Simulation summary

* (110) tetragonal Zr<sub>4</sub>FeCu<sub>3</sub> surface [P4/mmm, no. 123], thickness t = 9.0 Å: PBEsol mean distance to the nearest neighbour 2.621 Å, distance between the film's outermost nuclei 6.852 Å, shortest distance between two atoms 2.499 Å
* In2Te [P-3m1]: LDA (remark: doubtful) density of states within about 0.4 eV of the Fermi level 0.287 states/eV per atom
* W2GaSi3 [P4mm], neutral W vacancy (next to 4 Ga and 6 Si), 24-atom cell, from the pure elements: vdW-DF3-opt1 (remark: doubtful: it includes the strain energy of another functional's geometry) formation energy 2.83 eV
* rhombohedral Ag<sub>3</sub>NO<sub>3</sub>Se [R3c, no. 161], substitutional Sn impurity at the Ag site (Sn<sub>Ag</sub>), 1-in-12 replacement: r2SCAN lattice constant a 8.568 Å, lattice constant c 11.29 Å, mean distance from the doped site to its 2 nearest neighbours 2.307 Å, change in volume per atom 1.329 %
* monoclinic MgY<sub>3</sub>Cu<sub>8</sub> [Cm, no. 8], substitutional Ag impurity at the Cu site (Ag<sub>Cu</sub>) (site 3 of 4), 1-in-24 replacement: r2SCAN lattice constant a 8.941 Å, lattice constant b 5.170 Å, lattice constant c 8.995 Å, mean distance from the doped site to its 12 nearest neighbours 2.872 Å, change in volume per atom 1.259 %
* (010) orthorhombic Ca<sub>2</sub>PF surface [Pmmn, no. 59], thickness t = 10.6 Å: HSE12 theoretical smallest direct gap 0.667 eV
* monoclinic SnGeSe<sub>3</sub> [P2<sub>1</sub>/c, no. 14]: HISS theoretical band gap 1.72 eV
* tetragonal Ti<sub>2</sub>In<sub>5</sub> [P4/mbm, no. 127]: HSE06 density of states within about 0.4 eV of the Fermi level 0.490 states/eV per atom
* monoclinic WMoS<sub>2</sub>Se<sub>2</sub> [P2/m, no. 10], 2D sheet, 3-layer slab: optB86b-vdW theoretical smallest direct gap 1.480 eV [experiment: WMoS2Se2 (alloy, P63/mmc): optical gap = 1.74 eV (nanostructure, UV-Vis absorbance)]
* cubic La<sub>4</sub>O [Pm-3m, no. 221], substitutional F impurity at the O site (F<sub>O</sub>), 12.5% F doping: r2SCAN (remark: doubtful) density of states within about 0.4 eV of the Fermi level 1.042 states/eV per atom
* Cd2SnO4 [Pbam], Li substituting for Cd, 1 in 8: r2SCAN largest spin moment on one atom 0.186 μB
* orthorhombic Ti<sub>2</sub>MoC<sub>3</sub> [Pnma, no. 62]: PBEsol density of states within about 0.4 eV of the Fermi level 0.352 states/eV per atom, shear modulus (Hill average) 212.1 GPa, Young's modulus (Hill average) 514.8 GPa, Poisson's ratio (Hill average) 0.214, longitudinal speed of sound in a polycrystal 9.575 km/s, transverse speed of sound in a polycrystal 5.777 km/s
* AuBi2F12 [P-1], sheet, 1 layer: rVV10 theoretical band gap 0.00 eV
* trigonal Sc<sub>2</sub>Pt<sub>3</sub>Sn [P-3m1, no. 164]: r2SCAN theoretical band gap 0.00 eV
* MoSi [P4/nmm]: PBEsol+DMFT largest lasting moment of a d shell in the paramagnet 0.000 μB, largest instantaneous moment of a d shell 1.719 μB
* (100) tetragonal Cu<sub>2</sub>MnSiS<sub>4</sub> surface [I-42m, no. 121], thickness t = 10.6 Å: HISS largest spin moment on one atom 4.366 μB
* hexagonal LaNiZn [P-62m, no. 189]: optB88-vdW (remark: doubtful: it includes the strain energy of another functional's geometry) formation energy -0.38 eV per atom
* monoclinic Sn<sub>6</sub>Te<sub>3</sub>Se<sub>2</sub> [C2/m, no. 12]: PET-OMAD-S (machine-learned potential) bulk modulus 37 GPa
* monoclinic Cd<sub>3</sub>Zn<sub>2</sub>Se<sub>3</sub>S<sub>2</sub> [Cm, no. 8]: PBEsol mean electron effective mass 0.09 electron masses
* ZnTe: r2SCAN+D4 formation energy -0.55 eV per atom [experiment: formation enthalpy = -117.57 kJ/mol, or -0.60927 eV/atom]
* (100) tetragonal BaHAt surface [P4/nmm, no. 129], thickness t = 11.8 Å: HSE06 theoretical smallest direct gap 3.626 eV
* tetragonal NiCo<sub>2</sub>O<sub>4</sub> [I4<sub>1</sub>/amd, no. 141], neutral Co-on-Ni antisite (Co<sub>Ni</sub>), supercell size: 28 atoms: r2SCAN (remark: doubtful: the run may have ended in a false, metastable or unconverged electronic or spin state) mean outward shift of the defect site's first shell of neighbours -0.033 Å, largest shift of a host atom 0.161 Å
* monoclinic GeSiCSn [Pm, no. 6], neutral vacant Sn site (Va<sub>Sn</sub>) (site 2 of 2), supercell size: 32 atoms: PBEsol density of states within about 0.4 eV of the Fermi level 0.225 states/eV per atom
* Ca<sub>2</sub>Ni<sub>2</sub>Ge, thin film exposing the (100) face, film thickness ~9 Å, plane indexed on the ordered lattice: HSE06 work function 2.83 eV